First-principles data

Q: What does DFT-r2SCAN give for DyNi4As2 (space group P42/mnm)?
A: The Drude plasma frequency is 2.8 eV, the Fermi velocity vF (rms) is 0.26 ×10⁶ m/s, the logarithmic average phonon frequency ω_log is 17 meV, the λ-weighted rms phonon frequency √⟨ω²⟩ is 20 meV, the electron-phonon coupling constant λ times mean square phonon energy is 99 meV² and the median phonon energy weighted by α²F(ω)/ω is 18 meV.

Q: What does PBEsol+SOC give for Sn2Zr3ScC2 (space group #156)?
A: The Drude plasma frequency is 4.0 eV, the Fermi velocity vF (rms) is 0.54 ×10⁶ m/s, the total density of states at EF (spin up + spin down) is 0.37 per eV per atom, the λep is 0.30, the electron–phonon transport coupling constant λtr is 0.32 and the phonon energy at which the cumulative transport electron-phonon coupling reaches half its total is 20 meV.

Task: estimate the DFT-r2SCAN result for Al5CuIrBa (space group #44).
Answer: plasma frequency along the a axis 5.5 eV, plasma energy ħω_p in the b direction 3.5 eV and plasma energy along the c axis 3.8 eV

Q: What does DFT-r2SCAN give for Sc2GeAs (space group #63)?
A: The Drude plasma frequency is 2.9 eV, the Fermi velocity vF (rms) is 0.45 ×10⁶ m/s, the logarithmic average phonon frequency ω_log is 18 meV, the λ-weighted rms phonon frequency √⟨ω²⟩ is 21 meV, the electron-phonon coupling constant λ times mean square phonon energy is 120 meV² and the median phonon energy weighted by α²F(ω)/ω is 18 meV.

Q: What does DFT-r2SCAN give for Al5Cu5Ca2 (space group #47)?
A: The Drude plasma frequency is 5.2 eV, the Fermi velocity vF (rms) is 0.67 ×10⁶ m/s, the total density of states at EF (spin up + spin down) is 0.38 per eV per atom, the λep is 0.33, the electron–phonon transport coupling constant λtr is 0.33 and the phonon energy at which the cumulative transport electron-phonon coupling reaches half its total is 21 meV.

Task: estimate the DFT-r2SCAN result for Ti4AlCN2 (space group P63/mmc).
Answer: plasma frequency along the a axis 2.3 eV and plasma energy along the c axis 1.6 eV

Q: What does DFT-r2SCAN give for Cu4NbTi (space group #71)?
A: The Drude plasma frequency is 4.5 eV, the Fermi velocity vF (rms) is 0.50 ×10⁶ m/s, the logarithmic average phonon frequency ω_log is 20 meV, the λ-weighted rms phonon frequency √⟨ω²⟩ is 22 meV, the electron-phonon coupling constant λ times mean square phonon energy is 160 meV² and the median phonon energy weighted by α²F(ω)/ω is 20 meV.

Q: What does DFT-r2SCAN give for Nb4CoP (space group P4/mcc)?
A: The Drude plasma frequency is 2.4 eV, the Fermi velocity vF (rms) is 0.21 ×10⁶ m/s, the logarithmic average phonon frequency ω_log is 20 meV, the λ-weighted rms phonon frequency √⟨ω²⟩ is 22 meV, the electron-phonon coupling constant λ times mean square phonon energy is 280 meV² and the median phonon energy weighted by α²F(ω)/ω is 19 meV.

Q: What does DFT-r2SCAN give for Nb3Se2 (space group #139)?
A: The plasma frequency along the a axis is 5.0 eV and the plasma energy along the c axis is 1.0 eV.

Q: What does DFT-r2SCAN give for RuO3 (space group #182)?
A: The Drude plasma frequency is 2.4 eV, the Fermi velocity vF (rms) is 0.27 ×10⁶ m/s, the total density of states at EF (spin up + spin down) is 0.31 per eV per atom, the λep is 0.26, the electron–phonon transport coupling constant λtr is 0.26 and the phonon energy at which the cumulative transport electron-phonon coupling reaches half its total is 49 meV.

Q: What does PBEsol+SOC give for Ta2Te3 (space group #12)?
A: The Drude plasma frequency is 1.7 eV, the Fermi velocity vF (rms) is 0.26 ×10⁶ m/s, the total density of states at EF (spin up + spin down) is 0.41 per eV per atom, the λep is 0.43, the electron–phonon transport coupling constant λtr is 0.41 and the phonon energy at which the cumulative transport electron-phonon coupling reaches half its total is 10 meV.

Task: estimate the DFT-r2SCAN result for SrMg2Ag (space group Cmcm).
Answer: Drude plasma frequency 4.5 eV, Fermi velocity vF (rms) 0.62 ×10⁶ m/s, logarithmic average phonon frequency ω_log 13 meV, λ-weighted rms phonon frequency √⟨ω²⟩ 17 meV, electron-phonon coupling constant λ times mean square phonon energy 85 meV² and median phonon energy weighted by α²F(ω)/ω 14 meV

Task: estimate the DFT-r2SCAN result for Al2Pt5Y (space group #139).
Answer: Drude plasma frequency 4.1 eV, Fermi velocity vF (rms) 0.72 ×10⁶ m/s, logarithmic average phonon frequency ω_log 12 meV, λ-weighted rms phonon frequency √⟨ω²⟩ 18 meV, electron-phonon coupling constant λ times mean square phonon energy 48 meV² and median phonon energy weighted by α²F(ω)/ω 12 meV

Task: estimate the DFT-r2SCAN result for Mo2C (space group #166).
Answer: Drude plasma frequency 6.1 eV, Fermi velocity vF (rms) 0.61 ×10⁶ m/s, total density of states at EF (spin up + spin down) 0.48 per eV per atom, λep 0.51, electron–phonon transport coupling constant λtr 0.52 and phonon energy at which the cumulative transport electron-phonon coupling reaches half its total 23 meV
Experiment gives Mo2C (Pbcn) an electron–phonon coupling constant of 0.51 (polycrystal, by McMillan's formula, inverted McMillan formula).

Q: What does PBEsol+SOC give for eta-Sn4Au (space group #68)?
A: The Drude plasma frequency is 5.2 eV, the Fermi velocity vF (rms) is 0.76 ×10⁶ m/s, the logarithmic average phonon frequency ω_log is 7.1 meV, the λ-weighted rms phonon frequency √⟨ω²⟩ is 9.4 meV, the electron-phonon coupling constant λ times mean square phonon energy is 62 meV² and the median phonon energy weighted by α²F(ω)/ω is 6.9 meV.

Q: What does DFT-r2SCAN give for Hf2S (space group #164)?
A: The Drude plasma frequency is 3.5 eV, the Fermi velocity vF (rms) is 0.62 ×10⁶ m/s, the logarithmic average phonon frequency ω_log is 14 meV, the λ-weighted rms phonon frequency √⟨ω²⟩ is 19 meV, the electron-phonon coupling constant λ times mean square phonon energy is 74 meV² and the median phonon energy weighted by α²F(ω)/ω is 14 meV.

Q: What does DFT-r2SCAN give for Rh2NdP2 (space group #129)?
A: The plasma frequency along the a axis is 4.0 eV and the plasma energy along the c axis is 2.7 eV.

Q: What does PBEsol+SOC give for Ga4Ir4Sr3 (space group #217)?
A: The Drude plasma frequency is 2.1 eV, the Fermi velocity vF (rms) is 0.23 ×10⁶ m/s, the total density of states at EF (spin up + spin down) is 0.66 per eV per atom, the electron–phonon transport coupling constant λtr is 0.49, the phonon energy at which the cumulative transport electron-phonon coupling reaches half its total is 13 meV and the median phonon energy weighted by contribution to the resistivity at 77 K is 11 meV.

Q: What does DFT-r2SCAN give for GaCa (space group #63)?
A: The Drude plasma frequency is 4.2 eV, the Fermi velocity vF (rms) is 0.62 ×10⁶ m/s, the logarithmic average phonon frequency ω_log is 7.2 meV, the λ-weighted rms phonon frequency √⟨ω²⟩ is 12 meV, the electron-phonon coupling constant λ times mean square phonon energy is 88 meV² and the median phonon energy weighted by α²F(ω)/ω is 7.8 meV.

Task: estimate the DFT-r2SCAN result for ThCu2Si2 (space group I4/mmm).
Answer: plasma frequency along the a axis 4.0 eV and plasma energy along the c axis 3.1 eV

Q: What does DFT-r2SCAN give for InPdSm (space group #189)?
A: The plasma frequency along the a axis is 2.9 eV and the plasma energy along the c axis is 4.5 eV.

Q: What does DFT-r2SCAN give for Zr5Ge3N (space group P63/mcm)?
A: The Drude plasma frequency is 2.6 eV, the Fermi velocity vF (rms) is 0.34 ×10⁶ m/s, the total density of states at EF (spin up + spin down) is 0.39 per eV per atom, the λep is 0.40, the electron–phonon transport coupling constant λtr is 0.42 and the phonon energy at which the cumulative transport electron-phonon coupling reaches half its total is 16 meV.

Q: What does PBEsol+SOC give for Zn2PtRh (space group #225)?
A: The Drude plasma frequency is 5.8 eV, the Fermi velocity vF (rms) is 0.74 ×10⁶ m/s, the total density of states at EF (spin up + spin down) is 0.31 per eV per atom, the λep is 0.10, the electron–phonon transport coupling constant λtr is 0.11 and the phonon energy at which the cumulative transport electron-phonon coupling reaches half its total is 14 meV.

Task: estimate the PBEsol+SOC result for InZrIr2 (space group #139).
Answer: Drude plasma frequency 5.0 eV, Fermi velocity vF (rms) 0.78 ×10⁶ m/s, total density of states at EF (spin up + spin down) 0.27 per eV per atom, λep 0.19, electron–phonon transport coupling constant λtr 0.21 and phonon energy at which the cumulative transport electron-phonon coupling reaches half its total 13 meV

Task: estimate the DFT-r2SCAN result for Ca2LaRh (space group Cmcm).
Answer: plasma frequency along the a axis 1.8 eV, plasma energy ħω_p in the b direction 1.9 eV and plasma energy along the c axis 1.5 eV

Task: estimate the PBEsol+SOC result for BiLaS (space group #129).
Answer: Drude plasma frequency 4.1 eV, Fermi velocity vF (rms) 1.04 ×10⁶ m/s, logarithmic average phonon frequency ω_log 10 meV, λ-weighted rms phonon frequency √⟨ω²⟩ 13 meV, electron-phonon coupling constant λ times mean square phonon energy 32 meV² and median phonon energy weighted by α²F(ω)/ω 12 meV

Q: What does DFT-r2SCAN give for SnSrP (space group #129)?
A: The Drude plasma frequency is 4.1 eV, the Fermi velocity vF (rms) is 0.80 ×10⁶ m/s, the total density of states at EF (spin up + spin down) is 0.29 per eV per atom, the λep is 0.59, the electron–phonon transport coupling constant λtr is 0.69 and the phonon energy at which the cumulative transport electron-phonon coupling reaches half its total is 8.3 meV.
When it is measured, the electron–phonon coupling constant is 0.55 (tetragonal CaGaN type, single crystal, by McMillan's formula, heat capacity with inverted McMillan formula).

Q: What does PBEsol+SOC give for PtSi (space group #140)?
A: The Drude plasma frequency is 2.8 eV, the Fermi velocity vF (rms) is 0.62 ×10⁶ m/s, the total density of states at EF (spin up + spin down) is 0.16 per eV per atom, the λep is 0.19, the electron–phonon transport coupling constant λtr is 0.18 and the phonon energy at which the cumulative transport electron-phonon coupling reaches half its total is 11 meV.
Measurements on PtSi (Pnma) find a plasma energy of 3.69 eV (film, IR ellipsometry).

Q: What does DFT-r2SCAN give for ordered SrMg0.5Zn3.5 (space group #115)?
A: The plasma frequency along the a axis is 6.2 eV and the plasma energy along the c axis is 5.1 eV.

Q: What does DFT-r2SCAN give for PdNiSi2 (space group #11)?
A: The Drude plasma frequency is 5.2 eV, the Fermi velocity vF (rms) is 0.68 ×10⁶ m/s, the total density of states at EF (spin up + spin down) is 0.30 per eV per atom, the λep is 0.33, the electron–phonon transport coupling constant λtr is 0.38 and the phonon energy at which the cumulative transport electron-phonon coupling reaches half its total is 17 meV.

Task: estimate the DFT-r2SCAN result for A15 AuZr3.
Answer: Drude plasma frequency 3.7 eV, Fermi velocity vF (rms) 0.34 ×10⁶ m/s, total density of states at EF (spin up + spin down) 0.96 per eV per atom, λep 0.65, electron–phonon transport coupling constant λtr 0.65 and phonon energy at which the cumulative transport electron-phonon coupling reaches half its total 14 meV

Q: What does DFT-r2SCAN give for ordered Ta0.5Nb0.5Pt (space group #65)?
A: The Drude plasma frequency is 6.5 eV, the Fermi velocity vF (rms) is 0.70 ×10⁶ m/s, the logarithmic average phonon frequency ω_log is 16 meV, the λ-weighted rms phonon frequency √⟨ω²⟩ is 18 meV, the electron-phonon coupling constant λ times mean square phonon energy is 110 meV² and the median phonon energy weighted by α²F(ω)/ω is 16 meV.